Q: What does DFT-PBEsol give for Li2CdSiTe3Se in Cm?
A: The bulk modulus is 31 GPa.

Task: estimate the DFT-r2SCAN result for the Cu_Si[0] defect in Cu2MnSiS4 in I-42m (supercell of 32 atoms).
Answer: mean outward shift of the defect site's first shell of neighbours 0.103 Å and largest shift of a host atom 0.115 Å

Q: What does DFT (LDA) give for Mo2IrCo in P4/mmm?
A: The density of states within about 0.2 eV of the Fermi level is 0.704 states/eV per atom and the mean Fermi velocity is 4.751 10⁵ m/s.

Task: estimate the DFT-PBEsol result for the V_Pd[0] defect (next to 11 Pd and 1 Si) in Pd5Si in Cmcm (36-atom supercell, Si-rich conditions).
Answer: formation energy 0.7 eV

Q: What does DFT (LDA) give for a nanosheet of ordered W0.5Mo0.5Se0.5Te1.5 in Pmn21 (2 layers thick)?
A: The electron effective mass is 0.49 m_e.

Q: What does r²SCAN+D3(BJ) give for the Bi_Se defect in Au2SeCl2 in P-1 (with 25% bismuth)?
A: The lattice constant a is 3.793 Å, the lattice constant b is 7.248 Å, the lattice constant c is 8.847 Å, the mean distance from the doped site to its 4 nearest neighbours is 2.812 Å and the change in volume per atom is 1.088 %.

Task: estimate the SCAN+rVV10 result for BiInTe3 in Cm.
Answer: volume 33 Å³/atom

Q: What does DFT-HSE06 give for Fe3Pd4Co in I4/mmm?
A: The density of states within about 0.4 eV of the Fermi level is 0.357 states/eV per atom, the spin polarisation near the Fermi level is -46.59 % and the largest spin moment on one atom is 3.570 μB.

Task: estimate the rVV10 result for the (11-20) facet of Ti2Mo3 in R-3m (13.2 Å thick film).
Answer: density of states within about 0.2 eV of the Fermi level 1.038 states/eV per atom

Task: estimate the SOGGA result for Co5InRhNi in Pm (remark: doubtful: it includes the strain energy of another functional's geometry).
Answer: formation energy 0.1 eV/atom

Q: What does rVV10 give for a nanosheet of In2SiS2Se in P-1 (2 layers thick)?
A: The electron effective mass is 0.55 m_e.

Task: estimate the DFT-r2SCAN result for the Li_i[0] defect in CaMg6ZnO8 in P4/mmm (32-atom supercell, elemental reference states).
Answer: formation energy 3.8 eV

Q: What does r²SCAN+D3(BJ) give for Be4B in P4/nmm?
A: The volume is 8 Å³/atom.
Experiment gives Be4B (P4/nmm) a volume of 8.00 Å³/atom (diffraction).

Task: estimate the PBEsol+DMFT result for the Zn_Ni defect in Mg2Ni3As in R-3m (1 out of 12).
Answer: largest lasting moment of a d shell in the paramagnet 0.071 μB and largest instantaneous moment of a d shell 0.939 μB

Q: What does DFT-r2SCAN give for the (0 0 1) facet of ZrNbO4 in C2/m (12.8 Å thick film) (remark: doubtful: a missing or small moment may come from starting with too little spin, or none)?
A: The surface energy is 0.9 J/m2.

Q: What does DFT-r2SCAN give for Y2IrNiAl in Imm2?
A: The density of states within about 0.2 eV of the Fermi level is 0.711 states/eV per atom.